Calculated properties

Q: What does DFT (PBEsol) give for Sn$_{2}$Si$_{2}$Ge (R3m) (-0.8% [0001] uniaxial strain)?
A: The calculated band gap is 0.00 eV.

Task: estimate the r²SCAN+D3(BJ) result for Sn2Pt2S6TeSe (Cm).
Answer: mixing energy relative to SnPtS$_{3}$Se and SnPtS$_{3}$Te in the P3m1 structure -1.031 meV/atom

Task: estimate the DFT (PBEsol) result for Sr$_{2}$Sc$_{2}$Si$_{2}$PN$_{5}$ (P1).
Answer: bulk elastic modulus 102 GPa

Task: estimate the DFT (PBEsol) result for Na$_{2}$PtSe$_{2}$ (Cmc2$_{1}$) (-1.2% [010] uniaxial strain).
Answer: lowest Γ-point phonon frequency excluding acoustic modes (imaginary reported as negative) 21.42 cm⁻¹

Q: What does r2SCAN meta-GGA give for Na$_{2}$SbO$_{3}$F (I4mm) (remark: without LO-TO splitting)?
A: The highest phonon wavenumber at q = 0 (without LO–TO splitting) is 775 cm⁻¹.

Task: estimate the r2SCAN meta-GGA result for Ge$_{5}$Sn (I$\bar{4}$m2).
Answer: calculated density 5.382 g cm⁻³, average nearest-neighbor distance ⟨d$_{NN}$⟩ 2.505 Å, cell length a 4.119 Å, unit-cell parameter c 17.53 Å and Sn-site bond length averaged over the 4 nearest neighbours 2.608 Å

Task: estimate the HSEsol+SOC result for TaMoN$_{2}$ (P321).
Answer: V/N 10.8 A^3/atom

Q: What does DFT (PBEsol) give for Mg$_{2}$Mn$_{2}$Ti (I4/mmm) (remark: doubtful)?
A: The average DOS within approximately ±0.2 eV of the Fermi level is 0.715 states/eV per atom, the spin polarization ratio near the Fermi energy is -45.88 %, the Hill shear modulus is 54.05 GPa, the Hill Young's modulus E$_{H}$ is 130.6 GPa, the elastic stiffness coefficient c$_{11}$ is 156.2 GPa and the elastic stiffness coefficient c$_{12}$ is 44.30 GPa.

Q: What does revTPSS give for Ta$_{3}$Al$_{5}$ (Cmmm) (remark: doubtful: it includes the strain energy of another functional's geometry)?
A: The formation enthalpy is -0.22 eV per atom.

Task: estimate the rev-vdW-DF2 result for BN (P$\bar{6}$m2) (-4.5% [1$\bar{1}$00] uniaxial strain) (remark: without LO-TO splitting).
Answer: highest phonon wavenumber at q = 0 (without LO–TO splitting) 1466 cm⁻¹
Experiment gives unstrained BN (hexagonal, AA' stacking, P63/mmc) a highest zone-centre phonon of 1366 cm⁻¹ (Raman spectroscopy).

Q: What does DFT-LDA give for SnSi$_{5}$ (C2/m)?
A: The calculated band gap is 0.24 eV.

Task: estimate the HSE06 hybrid DFT result for Hf2MnRh (P4/mmm) (remark: doubtful: it includes the strain energy of another functional's geometry).
Answer: formation enthalpy -0.40 eV per atom